DFT results

Cd5S2Se2Te (I-4m2), +0.75% (100) biaxial strain by r2SCANh → theoretical Eg 1.40 eV
Hf3N4Nb (Cmmm) by optB88-vdW → electronic DOS in a window of about ±0.2 eV centered on the Fermi energy 0.361 states/eV per atom
MoN3Nb2 (P-6m2), +3% [1-100] uniaxial strain, lateral dimensions fixed by PBEsol → electronic DOS in a window of about ±0.4 eV centered on the Fermi energy 0.383 states/eV per atom, elastic strain energy 16.18 meV per atom, uniaxial stress (tension positive) 16.44 GPa
wurtzite ZnTe (P63mc), started as wurtzite by PBEsol → mean atomic volume 28.0 Å³ per atom; vs experiment: volume = 27.59 Å³/atom (diffraction)
C7Si6Sn (R3m), +1.5% axial strain in the [11-20] direction by PBE → electron effective mass m* 0.40 m_e
AlLuO3 (P6_3/mmc) by PBEsol (remark: without LO-TO splitting) → highest optical phonon frequency at Γ 828 cm⁻¹
AlTi3 (P6_3/mmc), -2.25% (0001) biaxial strain by EAM (force field) → lowest zone-centre optic mode frequency (negative when imaginary) 129.0 cm⁻¹
trigonal Se by PBEsol (remark: doubtful: it relaxed to a cell whose proportions differ from the given one's by over 8%) → mean atomic volume 24.5 Å³ per atom; vs experiment: volume = 27.26 Å³/atom (diffraction)
CrBi2S2Te2, sheet, +3% biaxial strain in its plane by PBE → electronic DOS in a window of about ±0.2 eV centered on the Fermi energy 0.548 states/eV per atom, spin polarisation in the vicinity of the Fermi level 99.60 %, highest spin moment of any atom 3.608 Bohr magnetons, elastic strain energy 10.93 meV per atom, average in-plane stress σ2D (+ tensile, − compressive) 2.779 N/m
PtNi3HfSi (P3m1) by SevenNet-l3i5 (machine-learned potential) → lowest zone-centre optic mode frequency (negative when imaginary) -54.63 cm⁻¹
LaSc2BiO6 (R3) by PBE → electron effective mass m* 0.67 m_e
Mo2Se7TeW2 (P3m1), +2% (0001) biaxial strain by GFN1-xTB (tight binding) → hole eff. mass (directional harmonic avg.) 0.611 m_e, elastic strain energy 7.945 meV per atom, average in-plane stress (σxx + σyy)/2 (tensile > 0) 3.196 GPa
Al3N4Sc (Pm-3m), +3% [110] uniaxial strain, lateral dimensions fixed by PET-MAD-S 1.6 (machine-learned potential) (remark: without LO-TO splitting) → highest optical phonon frequency at Γ 718 cm⁻¹
InN3ScY (P3m1), -2.4% (11-20) biaxial strain by PBEsol → relative change in the (11-20) interplanar spacing 1.550 %
BaSn5 (P6/mmm) by PBE → mean atomic volume 32.7 Å³ per atom
orthorhombic tridymite (O2Si) (C222_1), +2% (001) biaxial strain by PBE → lattice parameter along the a axis 5.144 Å, lattice parameter b 9.075 Å, lattice parameter c 8.403 Å, calculated density 2.035 g/cm3, average nearest-neighbor distance 1.621 Å, shortest Si–neighbor distance in the first coordination shell 1.616 Å; vs experiment: O2Si (C2221): a = 5.034, b = 8.755, c = 8.212 Å (diffraction, on the paper's own axes); unstrained O2Si (α-tridymite, C2221): density = 2.26 g/cm³
beta-Ge3N4 (P6_3/m), P63 before optimization by LDA → theoretical Eg 2.75 eV
GeSi3C (R3m), +1.2% biaxial strain in the (0001) plane by GFN1-xTB (tight binding) → mean atomic volume 18.6 Å³ per atom
layered hexagonal AlN, +2.4% [0001] uniaxial strain, lateral dimensions fixed by MACE-MPA-0+D3(BJ) (machine-learned potential) → elastic strain energy 4.778 meV per atom, uniaxial stress (tension positive) 6.295 GPa
LiMo3S6 (P-3m1), P = 3 GPa by PBE → electronic DOS in a window of about ±0.2 eV centered on the Fermi energy 0.539 states/eV per atom
alpha-IrNa2O3 by r2SCAN → electronic DOS in a window of about ±0.4 eV centered on the Fermi energy 0.342 states/eV per atom, spin polarisation in the vicinity of the Fermi level -65.87 %, highest spin moment of any atom 0.451 Bohr magnetons; vs experiment: ordered moment = 0.22 μB (single crystal, for Ir, single-crystal neutron diffraction)
Ge5Si3Sn2 (I-4m2), -1.2% (001) biaxial strain by HSE06 → theoretical Eg 0.78 eV
FeH4Li (Cmmm) by rev-vdW-DF2 → magnetic moment 0.29 μB per atom
Br3NbO (C2/m) by r2SCAN+D3(BJ) (remark: without LO-TO splitting) → highest optical phonon frequency at Γ 790 cm⁻¹